Computed values

HfTi3O8 (No. 8), -2.4% (001) biaxial strain by DFT-PBEsol => calculated band gap 3.00 eV
ZrCuPb2 (No. 129), +3.6% (001) biaxial strain by DFT-PBEsol => calculated band gap 0.00 eV
lanthanum lutetium oxide (No. 156) by HSE06@PBE => calculated band gap 6.04 eV [measured: LaLuO3 (Pnma): optical gap = 5.6 eV (at an unstated temperature, on a single crystal)]
TiVP2S6, sheet by DFT-PBE (remark: doubtful) => calculated band gap 0.00 eV
orthorhombic barium titanate by HSE03 => calculated band gap 3.33 eV [measured: BaTiO3 (perovskite): band gap = 3.4 eV (thermal gap (electron-hole ionisation enthalpy), extrapolated to 0 K)]
HfZrO4 (P-4m2), at 16 GPa by revPBE => calculated band gap 4.16 eV
YGaAl4N6 (No. 8), -0.5% (001) biaxial strain by DFT-PBE => calculated band gap 2.77 eV
GaIn2BN4 (No. 6) by HSEsol => calculated band gap 1.79 eV
SnGe (No. 166), +3% (0001) biaxial strain by revTPSS => calculated band gap 0.00 eV
zinc silicon nitride (No. 160), at a pressure of 3 GPa by GLLB-SC => calculated band gap 1.95 eV
HfTaNbC3 (P3m1) by r2SCAN+rVV10 => calculated band gap 0.00 eV
In4S3Se3 (No. 10), ε_biax = +3% in the (001) plane, all other strains zero by HSE06+D3(BJ)-ATM => calculated band gap 0.92 eV
La2Ni2In (P4/mbm) by DFT-PBE => calculated band gap 0.00 eV [measured: band gap = 0 eV (tetragonal Mo2FeB2 type, metallic, no gap)]
BaSr2Nb3O9 (P4/mmm), +2.4% biaxial strain in the (110) plane, other dimensions held by DFT-PBEsol => calculated band gap 0.00 eV
Ga3AsP2O12 (No. 5), -0.8% (100) biaxial strain by DFT-PBEsol => calculated band gap 3.82 eV
CaSnO2 (No. 99) by rVV10 => calculated band gap 1.42 eV